Simulation summary

When terbium osmium aluminum silicide (Tb2OsAl4Si2) (#139) is calculated with r2SCAN meta-GGA, the density is 6.52 g/cm3, the formation energy ΔEcp relative to the most competing phases is 12 meV atom⁻¹ and the N(EF) is 0.37 per eV per atom.

We ran r2SCAN meta-GGA on the (111) surface of Mn11Pd21 (P4/mmm) and found that its surface energy is 1.52 J m⁻².

We ran HSE06 hybrid DFT on calcium zirconium oxide (Ca3Zr2O7) (#36) and found that its theoretical lowest direct bandgap is 5.76 eV and its bandgap calculated with spin–orbit coupling (SOC) is 5.64 eV.

When brannerite CeTi2O6 is calculated with r2SCAN meta-GGA, the formation enthalpy is -3.45 eV atom⁻¹. In experiments on CeTi2O6 (C2/m), the formation enthalpy is -2949 kJ/mol (298 K, oxide melt drop solution calorimetry).

We ran r2SCAN meta-GGA on Mg15HgB144N16 (#160) and found that its formation enthalpy is -0.41 eV atom⁻¹.

We ran r²SCAN+rVV10 on the Li-Ca-Bi compound LiCaBi (#62) and found that its shear elastic modulus is 27 GPa and its Young's modulus E is 65 GPa.

When Pb7Ti8SiO32 (#42) is calculated with HSE06 hybrid DFT, the mean atomic volume is 11.6 Å³ per atom.

When a (331)-oriented surface of Ce-Au-In compound CeAu2In (#225) is calculated with DFT (PBEsol), the WF is 3.86 eV.